DFT results

Compound & Space group & System & Functional & Remark & Result & measured \\
\hline
ordered Ga₀.₇₅Al₀.₂₅P & P-4m2, #115 & carbon replacing phosphorus (next to 4 Ga), substituted fraction x = 1/16 & DFT (PBE) & - & ΔE_sub 2.9 eV & - \\
Ge2SSe & Pmc21 & - & optB86b-vdW & - & calculated VBM–CBM gap 0.8 eV & Ge2SSe (alloy, Pnma): band gap = 1.28 eV (optical absorption) \\
zinc-blende InAs & F-43m, #216 & magnesium replacing indium, 25% Mg doping & PW91 & doubtful & total spin magnetic moment of the cell 0.344 μB; max. atomic spin moment ms 0.039 μB & - \\
body-centered tetragonal In(001) surface & - & d_slab = 11.4 Å & DFT (PBE) & - & specific surface energy 0.4 J/m^2 & In (I4/mmm): mean surface energy = 0.63 J/m² (generally measured just below melting point) \\
cubic GaAs(110) surface & - & d_slab = 6.0 Å & HSE06@PBE & - & calculated direct band gap 1.545 eV & bulk GaAs (cubic, F-43m): band gap = 1.35 eV \\
HfTaN₂ & P-6m2, #187 & neutral hydrogen interstitial, relative to the pure elements, supercell of 36 atoms & DFT (PBE) & - & defect formation enthalpy ΔHf 0.4 eV & - \\
Ta₅VN₆ & P-6, #174 & - & r2SCAN meta-GGA & - & V/N 11 A^3/atom & - \\
YSc₂AlN₄ & I-4m2, #119 & - & RPBE & doubtful: it includes the strain energy of another functional's geometry & ΔH_mix relative to YSc₃N₄ (I4/mmm) and YAl₃N₄ (I4/mmm) 66.20 meV per atom & - \\